At the HSE03 level, ordered Hf0.75Zr0.25O2 (C2/c, #15) shows a computed band-gap energy of 5.8 eV. At the PBE level, ScTaS2Te2 (P3m1, #156) shows a computed band-gap energy of 0.0 eV. According to PBEsol, MoFe2Al (I4/mmm) has a computed band-gap energy of 0.0 eV. At the HSE06@PBE level, Al3NO3 (R-3m, #166) shows a computed band-gap energy of 5.6 eV. At the r2SCAN level, Ni3Cu3Sn2 (Pm, #6) (+3% isotropic strain within the (001) plane) shows a computed band-gap energy of 0.0 eV. At the HSE06@PBE level, ordered Mg0.5Hg0.5I2 (P-4m2, #115) (+0.75% isotropic strain within the (001) plane) shows a computed band-gap energy of 2.7 eV. At the HSE06@PBE level, AgBaF3 (Pm-3m) shows a computed band-gap energy of 1.9 eV. According to GW (G0W0@PBE), cubic perovskite barium titanate (uniaxial [001] strain of +2%, laterally clamped) has a computed band-gap energy of 3.0 eV. As measured, unstrained BaTiO3 (Pm-3m) has a band gap of 3.41 eV (thermal gap from high-temperature equilibrium conductivity (above 600 C), conductivity minimum vs PO2). At the HSE06 level, ordered SnS1.5Se0.5 (Pm, #6) (+3% isotropic strain within the (100) plane) shows a computed band-gap energy of 1.4 eV. At the r2SCAN level, Al3B5N8 (Pmm2, #25) shows a computed band-gap energy of 3.3 eV. According to PBEsol+D3(BJ), CaF2 (Pnma) (-2% uniaxial strain along [010]) has a computed band-gap energy of 7.6 eV. In the lab, unstrained CaF2 (Fm-3m) shows a band gap of 12.1 eV (bulk). At the LDA level, zincblende gallium nitride shows a computed band-gap energy of 1.8 eV. When GaN (F-43m) is measured, the band gap is 3.3 eV (zincblende, low temperature). According to LDA, AsSb3Se2Te4 (Cm, #8) (using the ScSb3Se2Te4 cell parameters) (remark: doubtful: the gap is so narrow that the bands may be crossed or inverted) has a computed band-gap energy of 0.0 eV. According to r²SCAN+D3(BJ), Ag4SnIn (R3, #146) (pressurized to 8 GPa) has a computed band-gap energy of 0.0 eV. According to HSE06, ordered InAs0.5Sb0.5 (P3m1, #156) (ε_biax = +3% in the (0001) plane, all other strains zero) has a computed band-gap energy of 0.0 eV. In experiments on InAs0.5Sb0.5 (alloy, zinc blende, F-43m), the band gap is 0.11 eV (film, 5 K, magneto-infrared transmission). According to PBE, AlBN2 (Cm, #8) has a computed band-gap energy of 2.2 eV.